Calculated properties

AlN [P4_2/mnm, no. 136], P = 6 GPa / DD-RSH-CAM / computed band gap: 6.3 eV [experimental value: AlN (phase not stated) at ambient pressure: band gap = 6.2 eV (extrapolated to 0 K, Varshni fit)]
MgMn3SeTe3 [C2, no. 5], keeping the MgMn3STe3 lattice / HISS (remark: doubtful) / computed band gap: 3.0 eV
Na2PdH6 [Fm-3m], +3% uniaxial strain along [001] / DD-r²SCANH / computed band gap: 5.0 eV
Ti2Sn [Cmmm, no. 65] / AM05 / computed band gap: 0.0 eV
InAlO3 [R3m, no. 160], +1.5% strain along [11-20], no Poisson relaxation / DFT-HSE06 / computed band gap: 3.8 eV
ZnGaAsS [R3m, no. 160], +0.75% (0001) biaxial strain / DFT-r2SCAN / computed band gap: 1.5 eV
Ga3AlPSb3 [Pmm2, no. 25] / r²SCAN50 / computed band gap: 2.8 eV
MgZnGeS4 [I-4, no. 82], keeping the CdZnGeS4 lattice / DD-RSH-CAM / computed band gap: 4.1 eV
Ca6SeSTe4 [C2/m, no. 12] / DFT-HSE06 / computed band gap: 2.3 eV
Mg3ZnGe2O8 [P-3m1], on the lattice of Mg3ZnSi2O8 / DSH / computed band gap: 7.1 eV
RbKSe [F-43m] / DD-r²SCANH / computed band gap: 3.9 eV
InGa3P3Sb [R3m, no. 160] / DFT-HSE06 / computed band gap: 0.0 eV
Ca2Au3Si [R-3m] / rMGGAC / computed band gap: 0.0 eV
TlAsSe2 [R3m, no. 160] / LC-ωPBE+SOC / computed band gap: 4.8 eV
NaSc2BiO6 [R3] / r²SCAN+D3(BJ)-ATM / computed band gap: 2.3 eV
Ba2AlNbO6 [Fm-3m, no. 225], P = 6 GPa / DFT-r2SCAN / computed band gap: 3.5 eV
Sr3TiSn2O9 [P-3m1] / DFT-HSE06 / computed band gap: 4.8 eV
Na2SrPbBr6 [R3, no. 146], keeping the Na2SrPbCl6 lattice / DFT-HSE06 / computed band gap: 4.6 eV
Sc2SeTe [R-3m, no. 166] / DFT-HSE06 / computed band gap: 0.0 eV
SnZrI4Cl2 [P-1] / CAM-B3LYP / computed band gap: 4.5 eV
ZrSn2O6 [P-31m] / DFT-HSE06 / computed band gap: 5.0 eV
MgZnO2 [R3m, no. 160] / DFT-HSE06 / computed band gap: 3.4 eV [experimental value: MgZnO2 (alloy, P63mc): band gap = 4.5 eV (film)]
AuAg [R-3m, no. 166] / LAK / computed band gap: 0.0 eV
NaTl3Br4 [Cmmm, no. 65] / DFT-HSE06 / computed band gap: 2.7 eV